Benchmark for KSn(C2O4)F (P21/c)

### Volume
| source | value | notes |
|---|---|---|
| r²SCAN+rVV10 | 14.31 Å³/atom | calculated |
| lab | 15.36 Å³/atom | 273 K, diffraction |